Computed values

Li3Bi(0001) slab [#194], slab thickness = 4.2 Å
functional: PBE+D3(BJ)
electron affinity (EA): 2.02 eV

vacancy-ordered double perovskite Rb2TiCl6(111) slab, slab thickness = 17.7 Å
functional: WC
electron affinity (EA): 4.37 eV

SnSSe [#186], 2D sheet, number of layers: 1
functional: rev-vdW-DF2
remark: doubtful
electron affinity (EA): 5.66 eV

InGaAs2 [P3m1], (11-20) surface, 4.1 Å film
functional: DFT-PBEsol
electron affinity (EA): 3.70 eV

In2AlPAs2(11-20) slab [#156], slab thickness = 4.2 Å
functional: PBEsol+D3
electron affinity (EA): 3.54 eV

Pb3SSe2 [Immm], (100) surface, 8.5 Å film
functional: hybrid DFT (HSE06)
electron affinity (EA): 3.29 eV

ZrS2, sheet
functional: hybrid DFT (HSE06)
electron affinity (EA): 5.06 eV

Na2MnCl4 [Pbam], (010) surface, 11.8 Å film
functional: BLYP
electron affinity (EA): 3.17 eV

MgZn2O3 [Imm2], (010) surface, 19.4 Å film
functional: DFT-PBEsol
electron affinity (EA): 4.72 eV

AgP2BiS6, Pb_P center (site 1 of 2) in a sheet, 1-in-6 replacement
functional: hybrid DFT (HSE06)
electron affinity (EA): 6.30 eV

HfSSe, 2D sheet, at an in-plane biaxial strain of +2.4%
functional: HSE03
remark: doubtful
electron affinity (EA): 4.81 eV

C3Si [R3m], (11-20) surface, 5.7 Å film
functional: DFT-PBE
electron affinity (EA): 4.58 eV

WSeTe [#164], 2D sheet, number of layers: 1
functional: rVV10
remark: doubtful
electron affinity (EA): 4.08 eV

YNbO4(001) slab [#13], slab thickness = 10.5 Å
functional: DFT-PBE
electron affinity (EA): 3.56 eV

R8 Ge [R-3], (10-10) surface, 9.4 Å film, hydrogen-capped
functional: DFT (r2SCAN)
electron affinity (EA): 4.14 eV

ordered ZnS0.25Se0.25Te0.5(11-20) slab [#156], slab thickness = 8.2 Å
functional: DFT-PBEsol
electron affinity (EA): 3.50 eV

CuGaSeTe(010) slab [#9], slab thickness = 4.1 Å
functional: DFT-PBEsol
electron affinity (EA): 3.82 eV

alpha-quartz SiO2(0001) slab [#154], slab thickness = 9.1 Å
functional: DFT (LDA)
electron affinity (EA): 4.48 eV
measured: SiO2 (amorphous): electron affinity = 0.9 eV (300 K, approximate)

Cs2MoTlF6 [Fm-3m], (110) surface, 10.1 Å film
functional: DFT (LDA)
electron affinity (EA): 2.54 eV

Ga2AlP2As(11-20) slab [#156], slab thickness = 9.8 Å
functional: PBE0@PBE
electron affinity (EA): 3.94 eV

strontiofluorite (SrF2), (111) facet, slab thickness = 16.9 Å
functional: HSE06@PBE
electron affinity (EA): 1.12 eV

NiO(101) slab [#131], slab thickness = 7.3 Å
functional: PBEsol+U
electron affinity (EA): 4.91 eV
measured: NiO (Fm-3m): electron affinity = 1.8 eV (given as conduction band level)

W2MoS3Se3 [Cm], sheet, 1 layer
functional: PBE+D3(BJ)
remark: doubtful
electron affinity (EA): 3.86 eV

Pb2SnS2Se [P3m1], (11-20) surface, 4.3 Å film
functional: WC
electron affinity (EA): 3.15 eV

ZrOSe(001) slab [#198], slab thickness = 11.6 Å
functional: DFT-PBEsol
electron affinity (EA): 3.08 eV

InGa2As2Sb [P3m1], (11-20) surface, 4.3 Å film
functional: DFT (r2SCAN)
electron affinity (EA): 3.67 eV

rhombohedral Sb2Se3, 2D sheet, number of layers: 1
functional: PBE+D3
electron affinity (EA): 4.88 eV
measured: Sb2Se3 (Pnma): electron affinity = 4.15 eV

MgCdZnO3(11-20) slab [#156], slab thickness = 9.4 Å
functional: HSE06@PBE
electron affinity (EA): 4.22 eV

ScInF6(10-10) slab [#148], slab thickness = 8.1 Å
functional: DFT-PBE
remark: doubtful: the cells may differ in a second way, such as a distortion that only some of them made, so their differences needn't come from the stated change
electron affinity (EA): 5.07 eV

hexagonal GaN(10-10) slab, slab thickness = 5.5 Å
functional: WC
electron affinity (EA): 4.21 eV
measured: electron affinity = 4.06 eV ((10-10) face, scanning tunnelling spectroscopy in vacuum)

α-PbO2-type GeO2(100) slab, slab thickness = 8.8 Å
functional: DFT-PBE
electron affinity (EA): 6.66 eV

ordered InSe0.5S0.5 [#186], 2D sheet, number of layers: 1
functional: DFT (LDA)
remark: doubtful
electron affinity (EA): 5.04 eV